DFT results

formula & space group & system & theory & remark & result & experiment \\
\hline
YScHf2P4 & P2/m & neutral N interstitial, 32-atom cell & DFT (PBEsol) & - & DOS within ~0.4 eV of E_F 0.310 states/eV per atom & - \\
HfN (hafnium nitride) & P63/mmc, #194 & O-on-N substitution (O_{N}), 1 in 24 & r2SCAN meta-GGA & - & substitutional energy -1.44 eV & - \\
Ga6SbAs5 & P31m, #157 & neutral vacancy on the As sublattice (V_{As}) (site 1 of 2), 36-atom cell & DFT (PBEsol) & doubtful & total magnetic moment per cell 0.226 Bohr magnetons; maximum spin magnetic moment on a single atom 0.015 Bohr magnetons & - \\
TiO2-II & Pbcn & - & r2SCAN meta-GGA & - & density ρ 4.307 g/cm³; average nearest-neighbor distance 1.881 Å; unit cell dimension a 4.550 Å; b lattice parameter 5.515 Å; lattice parameter c 4.909 Å; mean separation ⟨d⟩ between titanium and its 6 closest neighbors 1.973 Å & density 4.39 g/cm³ (srilankite), a = 4.531, b = 5.501, c = 4.906 Å (powder, on the paper's own axes) \\
AlIn2NiIr2Ti3 & Amm2, #38 & - & HSE06 hybrid DFT & doubtful: it includes the strain energy of another functional's geometry & enthalpy of formation -0.73 eV atom⁻¹ & - \\
Fe5Ta4Sc & P4/mmm, #123 & - & rev-vdW-DF2 & - & DOS within ~0.2 eV of E_F 0.750 states/eV per atom; DOS spin polarization near E_F 67.05 %; maximum spin magnetic moment on a single atom 1.085 Bohr magnetons & - \\
Ni7Cu2 & P-31m & - & r2SCAN meta-GGA & doubtful & enthalpy of formation 0.04 eV atom⁻¹ & - \\
LiNb2O4 & Pnnm & neutral Li vacancy, 28-atom cell, from the pure elements & DFT (PBEsol) & - & E_form 3.27 eV & - \\
SnAsSe3 & R3m, #160 & 2D slab, 2 layers & r²SCAN+D3(BJ) & - & DOS within ~0.2 eV of E_F 0.489 states/eV per atom & - \\
AlB2-type TiB2 & P6/mmm & F substituting for B, 1 in 16 & r2SCAN meta-GGA & - & unit cell dimension a 3.057 Å; lattice parameter c 3.266 Å; avg. dopant–NN distance (3 neighbors) 1.874 Å; change in cell volume per atom 3.715 % & - \\
MgTeMoO6 & - & Ta-on-Mo substitution (Ta_{Mo}) in a sheet, 1 in 4 & BEEF-vdW & - & EA 7.84 eV & - \\
bcc tungsten & - & substitutional Gd impurity (Gd_{W}), 1 in 32 & PBEsol+U & - & DOS spin polarization near E_F -1.97 %; total magnetic moment per cell 6.988 Bohr magnetons; maximum spin magnetic moment on a single atom 6.911 Bohr magnetons & - \\
Hf6PdCu & C2/m & Ag substituting for Cu, 1 in 4 & DFT (PBEsol) & - & substitutional energy 0.17 eV & - \\
TlTe (thallium monotelluride) & C2/c, #15 & Si-on-Tl substitution (Si_{Tl}), 1 in 16 & DFT (PBEsol) & - & substitutional energy 1.18 eV & - \\
AlZnCuPd & F-43m, #216 & (110)-oriented surface, 6.3 Å film & r²SCAN+SOC & - & surface energy per unit area 1.36 J m-2 & - \\
NdP & Fm-3m & - & DFT (PBEsol) & - & computed band gap 0.00 eV & - \\
InBi & P4/nmm & - & r2SCAN meta-GGA & doubtful: it relaxed to a cell whose proportions differ from the given one's by over 8% & mean atomic volume 31.6 A^3/atom & volume 29.88 Å³/atom (diffraction) \\
YTaN2O & Pmc21 & - & SevenNet-0 (machine-learned potential) & - & mean atomic volume 13.4 A^3/atom & - \\
Ba2HgSb2 & Cmc21 & - & vdW-DF-cx & - & computed smallest valence-to-conduction band gap at the same k-point 0.147 eV & - \\
SnPb4S3Se2 & Cm, #8 & - & SevenNet-0 (machine-learned potential) & - & enthalpy of formation -0.52 eV atom⁻¹ & - \\
K3BP2 & C2/c, #15 & (110)-oriented surface, 12.3 Å film & HISS & - & computed smallest valence-to-conduction band gap at the same k-point 2.267 eV & - \\
ordered Mg0.2Cd0.4Zn0.4O & I-4m2, #119 & - & HSE06 hybrid DFT & - & computed max. energy gap near E_F 1.949 eV; computed occupied-unoccupied gap 1.949 eV & - \\
NbVF6 & Fm-3m & neutral V vacancy, 32-atom cell & r2SCAN meta-GGA & not the ground state & average outward displacement of the defect's nearest neighbors 0.122 Å; largest displacement of a host atom 0.122 Å & - \\
Sr2Ca2In2N & I41/amd & (110) surface, 5.5 Å film & r2SCAN meta-GGA & - & computed band gap 0.00 eV & - \\